DFT results

Within r2SCANh, Mg3BN3 (P4/mmm) (+2% uniaxial strain along [001]) is found to have a calculated minimum direct energy gap of 1.682 eV, an energy relative to the unstrained structure of 3.476 meV atom⁻¹ and a uniaxial stress (tension positive) of 5.402 GPa. Within N12-SX, WMoS4 (P-6m2) ((0001) biaxial strain, ε = +1.5%) is found to have a calculated minimum direct energy gap of 1.754 eV. As measured, unstrained Mo0.5W0.5S2 (alloy, 2H, P63/mmc) has a smallest direct gap of 1.94 eV (80 K, reflectance spectroscopy). BeCd3Se4 (I-42m) was studied in evGW0@PBEsol, where its calculated minimum direct energy gap equals 1.896 eV. Within OFR2, Ga3Al4As7 (R3m) is found to have a calculated minimum direct energy gap of 1.164 eV. AuGaO2 (R-3m) (15 GPa) was studied in HSE06, where its calculated minimum direct energy gap equals 2.544 eV. Within r2SCAN0, wurtzite cadmium selenide is found to have a calculated minimum direct energy gap of 2.617 eV. Experiment gives it a band gap of 1.8 eV (0 K). Within DD-r2SCANH+SOC, Ba4Hf3O10 (I4/mmm) (applied [100]–[001] shear of +2.25%) is found to have a calculated minimum direct energy gap of 6.203 eV. Li3H3I2ClBr3 (Cm) (+1% (001) biaxial strain, out-of-plane dimension fixed) was studied in TASK, where its calculated minimum direct energy gap equals 5.471 eV. CuIn2SbSe2 (I-4m2) (lattice parameters set to CuIn2AsSe2 values) was studied in HSE06, where its calculated minimum direct energy gap equals 0.431 eV. MgCdZn2O4 (Pmm2) was studied in rVV10+SOC, where its calculated minimum direct energy gap equals 0.621 eV. Within MN12-L, HfSe2 (Pnma) is found to have a calculated minimum direct energy gap of 0.270 eV. As measured, HfSe2 (1T, P-3m1) has a smallest direct gap of 2.02 eV (reflectivity). Ga3P2As (P3m1) was studied in QSGW, where its calculated minimum direct energy gap equals 2.575 eV. Within r2SCAN, InAl3Sb2As2 (Cm) ((010) biaxial strain, ε = -1.6%) is found to have a calculated minimum direct energy gap of 0.456 eV. Within PBE0, Ba2CN2I2 (C2/m) is found to have a calculated minimum direct energy gap of 5.682 eV. Within PBEsol, Y6MoO12 (R-3) (applied [11-20]–[1-100] shear of +1.5%) is found to have a calculated minimum direct energy gap of 2.379 eV. Within HSE06, Si4GeSn3 (Cm) (uniaxial ε_[100] = -3%, ε⊥ = 0) (remark: doubtful: the step to a band edge, which was taken from another method's bands, may not hold here) is found to have a calculated minimum direct energy gap of 0.320 eV.